DFT results

We ran r²SCAN on MgCd2Zn3Te6 (space group Pmm2) and found that its theoretical smallest direct gap is 1.605 eV. In experiments on GeO2 (P3121), the band gap is 6.6 eV (hexagonal, quartz type). We ran HSE on hexagonal GeO₂ and found that its theoretical smallest direct gap is 5.571 eV. In the lab, RbCl (Fm-3m) shows a band gap of 8.5 eV. When rock-salt RbCl (space group Fm3̄m, no. 225) is calculated with r²SCAN0, the theoretical band gap is 7.30 eV. When ordered KCd₀.₅Zn₀.₅P (space group P6̄m2, no. 187) is calculated with r²SCAN, the volume is 26.2 Å³ per atom. We ran PET-MAD-S 1.6 (machine-learned potential) on MgAgP (space group P4/nmm, no. 129) and found that its elastic constant C44 is 37.05 GPa, its Poisson's ratio (Hill average) is 0.314, its longitudinal speed of sound in a polycrystal is 5.052 km/s, its transverse speed of sound in a polycrystal is 2.631 km/s and its elastic Debye temperature is 336.8 K. When LuGeBi (space group Cmcm) is calculated with r²SCAN, the energy of formation is -0.48 eV per atom. When ordered Cd₀.₇₅Zn₀.₂₅O (space group Pm, no. 6) is calculated with r²SCAN, the lowest optical phonon at the zone centre (negative if imaginary) is 46.69 cm⁻¹. We ran r²SCAN on InGa2AlAs4 (space group I-4) and found that its energy of formation is -0.48 eV per atom. We ran DFT-LDA on Ir₂In₂B (space group Immm, no. 71) (at 1.5 GPa) and found that its density of states within about 0.2 eV of the Fermi level is 0.313 states/eV per atom. We ran GGA-PBEsol on ordered NaSn₀.₅Ge₀.₅Cl₃ (space group R3, no. 146) and found that its hole mass (harmonic mean over directions) is 0.799 m_e, its shear modulus (Hill average) is 4.41 GPa, its Young's modulus (Hill average) is 11.46 GPa, its highest zone-centre vibration of the computed cell is 267.2 cm⁻¹, its energy of mixing from NaGeCl3 and NaSnCl3 in the R3c structure is 3.390 meV/atom and its Poisson's ratio (Hill average) is 0.300. When CuZnBi (space group F4̄3m, no. 216) (on the lattice of CuSnBi) is calculated with M06-SX, the theoretical band gap is 0.00 eV. We ran GGA-PBEsol on Al4P3Sb (space group Amm2) (-3.6% uniaxial strain along [100]) and found that its energy relative to the unstrained cell is 10.03 meV/atom and its uniaxial stress, positive in tension is -3.967 GPa. When TiSiO₄ (space group C222₁, no. 20) is calculated with WC (remark: doubtful), the mean electron mass is 3.59 electron masses. When ordered Cs₀.₅K₀.₅BeBr₃ (space group Cm, no. 8) (-0.75% biaxial strain in the (100) plane) is calculated with r²SCAN, the lowest optical phonon at the zone centre (negative if imaginary) is 14.12 cm⁻¹, the mean electronic relative permittivity is 2.775 and the long-wavelength refractive index (mean over directions) is 1.666. When BeCN₂ (space group I4̄m2, no. 119) (-2% uniaxial strain along [001]) is calculated with DFT-LDA, the volume is 9.0 Å³ per atom. When KCdSb (space group P6₃/mmc, no. 194) is calculated with GGA-PBEsol, the bulk modulus is 24 GPa.